First-principles data

crystal	symmetry	functional	shear modulus G [GPa]	Young's modulus (Y) [GPa]	Poisson coefficient	ρ [g cm⁻³]	modulus of hydrostatic compression [GPa]	A^U	experiment
Pt2ZnGa2	P-3m1	r²SCAN	47.7	130	0.36	12.2	155	0.33	-
SrMn₃O(PO₄)₃	P2₁/m, no. 11	r2SCAN+U	43.4	111	0.28	3.83	72.8	1.8	-
YScCu₂Ge₂	P3̄m1, no. 164	r²SCAN	62.8	156	0.24	6.35	95.8	0.57	-
SrPd₃Hf₄O₁₂	Im3̄, no. 204	r²SCAN	99.8	260	0.30	9.02	217	0.16	-
Sr2ZnGeSi2	P63/mmc	r²SCAN	30.7	77.4	0.26	4.30	53.0	0.57	-
Rb₃CrF₆	Fm3̄m, no. 225	r2SCAN+U	9.1	25.3	0.39	3.80	39.9	57	-
TaV	P6₃/mmc, no. 194	r²SCAN	65.8	179	0.36	12.2	209	0.13	-
ScNi₂Pt	P4/mmm, no. 123	r²SCAN	90.6	233	0.28	10.9	179	0.32	-
YScSn	I4/mmm, no. 139	r²SCAN	42.1	105	0.24	5.25	67.5	0.30	-
IrZnGe₂	Cmcm, no. 63	r²SCAN	58.5	154	0.32	10.4	142	0.84	-
La₃Rh₇P₂	Cmmm, no. 65	r²SCAN	51.5	138	0.34	9.20	146	0.20	-
BaSrZn₃	Cmcm, no. 63	r2SCAN+rVV10	10.4	26.8	0.29	4.79	19.2	1.1	-
Fe2ZrGa	Pmma	r²SCAN	59.7	155	0.30	7.43	127	0.91	-
Ca₂GaBi₄	I4/mmm, no. 139	r2SCAN+rVV10	19.4	50.7	0.31	7.65	43.7	0.66	-
disilver chromate	Fddd, no. 70	r²SCAN	11.7	33.0	0.41	5.71	54.8	6.1	Ag2CrO4 (Pnma): bulk modulus = 52 GPa (powder, 295 K, X-ray diffraction in a diamond-anvil cell to 3.5 GPa); Ag2CrO4 (orthorhombic, Pnma): density = 5.625 g/cm³
Ca₃PdIn₃Ge₂	P6̄2m, no. 189	r²SCAN	42.0	103	0.22	5.75	62.0	0.25	-
PdAu₆Al	Amm2, no. 38	r²SCAN	21.3	61.0	0.43	16.2	151	5.1	-
InMoO₄	C2/c, no. 15	r2SCAN+U	58.0	155	0.34	6.61	150	1.1	-
BiMgNi2O6	R3	r2SCAN+U	63.8	169	0.33	6.90	161	0.07	-
HfZr₂NiRh₂Al₃	Amm2, no. 38	r²SCAN	62.0	165	0.33	7.86	159	1.4	-
Y₂Sc₂Sn₂O	I4/mmm, no. 139	r²SCAN	47.3	120	0.27	5.58	85.5	0.50	-
Sc₄NiRh₂Au	R3̄m, no. 166	r²SCAN	40.8	111	0.36	7.79	130	0.22	-
TaFeRh₆	P4/mmm, no. 123	r²SCAN	142	362	0.27	12.7	265	0.53	-
cerous bromide	P6₃/m, no. 176	r2SCAN+U	15.0	38.5	0.28	5.03	26.7	1.4	density = 5.2 g/cm³ (single crystal)